{"formula": "SnGe7Si4", "sg": "Pm", "case": "neutral H interstitial, 24-atom cell", "xc": "r2SCAN-L", "calculated largest gap near EF [eV]": 0.331, "calculated gap between the highest occupied and lowest unoccupied levels [eV]": 0.000}
{"formula": "Cs2Sr2AsSb", "sg": "P4mm", "case": "point defect Sr_Cs (q = 0) (14-fold site), 24-site supercell", "xc": "DFT-HSE06", "remark": "doubtful", "calculated largest gap near EF [eV]": 0.961, "M_tot per cell [μ_B]": 1}
{"formula": "LiPbBr3", "sg": "P21/m", "case": "point defect Ga_Pb, 1 in every 6 substituted", "xc": "DFT-HSE06", "calculated largest gap near EF [eV]": 1.424, "calculated gap between the highest occupied and lowest unoccupied levels [eV]": 1.090, "M_tot per cell [μ_B]": 1, "largest single-site spin moment (m_max) [μ_B]": 0.377}
{"formula": "Li2GeZrSe4", "sg": "P2/m", "xc": "DFT-HSE06", "calculated largest gap near EF [eV]": 0.401, "calculated gap between the highest occupied and lowest unoccupied levels [eV]": 0.401}
{"formula": "CsRbCa2Bi2", "sg": "P4mm", "case": "point defect Bi_i (q = 0), 24-site supercell", "xc": "DFT-PBEsol", "remark": "doubtful", "calculated largest gap near EF [eV]": 0.293}
{"formula": "K2Cu3Se4O12", "sg": "P-1", "case": "point defect Cl_O (site 5 of 6), 1 in every 24 substituted", "xc": "r2SCAN+D3(BJ)", "calculated largest gap near EF [eV]": 1.714, "calculated gap between the highest occupied and lowest unoccupied levels [eV]": 0.000}
{"formula": "RbNa2AuO2", "sg": "Pnnm", "xc": "DFT-HSE06", "calculated largest gap near EF [eV]": 3.522, "calculated gap between the highest occupied and lowest unoccupied levels [eV]": 3.522}
{"formula": "In5Ga2AlN8", "sg": "P3m1", "xc": "BEEF-vdW", "calculated largest gap near EF [eV]": 0.281, "calculated gap between the highest occupied and lowest unoccupied levels [eV]": 0.281}
{"formula": "InGa7N8", "sg": "Pm", "xc": "B3LYP", "calculated largest gap near EF [eV]": 2.985, "calculated gap between the highest occupied and lowest unoccupied levels [eV]": 2.985}
{"formula": "rhombohedral CrCl3", "sg": "R-3", "experimental value": "optical gap 1.76 eV (single crystal, low-temperature absorbance)", "xc": "DFT (LDA)", "calculated largest gap near EF [eV]": 1.368, "calculated gap between the highest occupied and lowest unoccupied levels [eV]": 1.368}
{"formula": "monoclinic Ag2CO3", "case": "point defect Bi_Ag, 1 in every 12 substituted", "experimental value": "undoped Ag2CO3 (monoclinic, P21/m): band gap 2.5 eV", "xc": "DFT-r2SCAN", "calculated largest gap near EF [eV]": 0.905, "calculated gap between the highest occupied and lowest unoccupied levels [eV]": 0.905}
{"formula": "InAl5As3Sb3", "sg": "P3m1", "xc": "DFT-HSE06", "calculated largest gap near EF [eV]": 1.002, "calculated gap between the highest occupied and lowest unoccupied levels [eV]": 1.002}
{"formula": "GeSi2", "sg": "I41/amd", "case": "neutral Si-on-Ge antisite, 30-atom cell", "xc": "TASK", "calculated largest gap near EF [eV]": 0.912, "calculated gap between the highest occupied and lowest unoccupied levels [eV]": 0.912}
{"formula": "Zr6CoCl15", "sg": "Im-3m", "case": "point defect Cu_i (q = 0), 44-site supercell", "xc": "DFT-HSE06", "calculated largest gap near EF [eV]": 1.001, "M_tot per cell [μ_B]": 1, "largest single-site spin moment (m_max) [μ_B]": 0.776}
{"formula": "Zr2Sn3S5Se5", "sg": "P3m1", "xc": "r2SCAN+rVV10", "calculated largest gap near EF [eV]": 0.719, "calculated gap between the highest occupied and lowest unoccupied levels [eV]": 0.719}
{"formula": "Na4TlI5", "sg": "Immm", "xc": "DFT-HSE06", "calculated largest gap near EF [eV]": 3.832, "calculated gap between the highest occupied and lowest unoccupied levels [eV]": 3.832}
{"formula": "ZnWO4", "sg": "P2/c", "case": "As substituting for Zn, 1 in 4", "xc": "r2SCAN+D3(BJ)-ATM", "calculated largest gap near EF [eV]": 2.183, "calculated gap between the highest occupied and lowest unoccupied levels [eV]": 0.405}
{"formula": "CsLa2CuSe4", "sg": "Cmcm", "xc": "r2SCAN+D3(BJ)-ATM", "calculated largest gap near EF [eV]": 1.227, "calculated gap between the highest occupied and lowest unoccupied levels [eV]": 1.227}
{"formula": "tetragonal WO3", "sg": "P4/ncc", "case": "Ce substituting for W, 25% Ce", "experimental value": "WO3 (P21/c): band gap 2.7 eV (n-type)", "xc": "B3LYP", "calculated largest gap near EF [eV]": 0.475, "calculated gap between the highest occupied and lowest unoccupied levels [eV]": 0.000, "largest single-site spin moment (m_max) [μ_B]": 0.305}
{"formula": "ZnSiO3", "sg": "R3m", "case": "point defect N_O (site 1 of 3), N doping level: 16.7%", "xc": "DFT-HSE06", "calculated largest gap near EF [eV]": 1.638, "calculated gap between the highest occupied and lowest unoccupied levels [eV]": 1.638, "M_tot per cell [μ_B]": 1, "largest single-site spin moment (m_max) [μ_B]": 0.580}
{"formula": "CdSe", "sg": "Fm-3m", "experimental value": "CdSe (wurtzite, P63mc): band gap 1.73 eV", "xc": "HLE17", "calculated largest gap near EF [eV]": 0.412, "calculated gap between the highest occupied and lowest unoccupied levels [eV]": 0.412}
{"formula": "RbNbOBr4", "sg": "C2", "xc": "HISS", "calculated largest gap near EF [eV]": 3.354, "calculated gap between the highest occupied and lowest unoccupied levels [eV]": 3.354}
{"formula": "Pb3O4", "sg": "Pbam", "case": "Fe substituting for Pb (site 2 of 2), 1 in 12", "experimental value": "undoped Pb3O4 (red lead, P42/mbc): band gap 2.25 eV", "xc": "DFT-PBEsol", "remark": "doubtful: it relaxed to a cell whose proportions differ from the given one's by over 8%", "calculated largest gap near EF [eV]": 0.653, "calculated gap between the highest occupied and lowest unoccupied levels [eV]": 0.000}
{"formula": "Zn2Si33C35", "sg": "P1", "case": "mid pair", "xc": "DFT-HSE06", "calculated largest gap near EF [eV]": 1.982, "calculated gap between the highest occupied and lowest unoccupied levels [eV]": 0.000, "M_tot per cell [μ_B]": 4, "largest single-site spin moment (m_max) [μ_B]": 0.353}
{"formula": "BaSr8As6", "sg": "R-3", "case": "neutral Ba-on-Sr antisite (12-fold site), 30-atom cell", "xc": "DD-PBE0", "calculated largest gap near EF [eV]": 1.133, "calculated gap between the highest occupied and lowest unoccupied levels [eV]": 1.133}
{"formula": "Al7P5As2", "sg": "Cm", "case": "point defect Sn_Al (site 6 of 7), 1 in every 21 substituted", "xc": "r2SCAN+D3(BJ)", "calculated largest gap near EF [eV]": 1.742, "calculated gap between the highest occupied and lowest unoccupied levels [eV]": 0.000}
{"formula": "Cs2AuCuSe2", "sg": "C2/m", "xc": "DFT-r2SCAN", "calculated largest gap near EF [eV]": 1.740, "calculated gap between the highest occupied and lowest unoccupied levels [eV]": 1.740}
{"formula": "BaH2TeO2F4", "sg": "Pmn21", "experimental value": "optical gap 5.9 eV", "xc": "SCAN+rVV10", "calculated largest gap near EF [eV]": 5.390, "calculated gap between the highest occupied and lowest unoccupied levels [eV]": 5.390}
{"formula": "Al4B2As3Sb3", "sg": "Cm", "xc": "DFT-r2SCAN", "calculated largest gap near EF [eV]": 0.463, "calculated gap between the highest occupied and lowest unoccupied levels [eV]": 0.463}
{"formula": "AgCNS", "sg": "Pnnm", "experimental value": "AgCNS (C2/c): band gap 3.4 eV (powder, nanostructure, diffuse reflectance)", "xc": "DD-RSH-CAM", "calculated largest gap near EF [eV]": 4.910, "calculated gap between the highest occupied and lowest unoccupied levels [eV]": 4.910}
{"formula": "Bi2Se3", "sg": "R-3c", "experimental value": "Bi2Se3 (trigonal layered, R-3m): band gap 0.2 eV (optical measurement)", "xc": "r2SCANh", "calculated largest gap near EF [eV]": 1.208, "calculated gap between the highest occupied and lowest unoccupied levels [eV]": 1.208}
{"formula": "CdRh2O4", "sg": "I41/amd", "xc": "AK13", "calculated largest gap near EF [eV]": 1.614, "calculated gap between the highest occupied and lowest unoccupied levels [eV]": 1.614}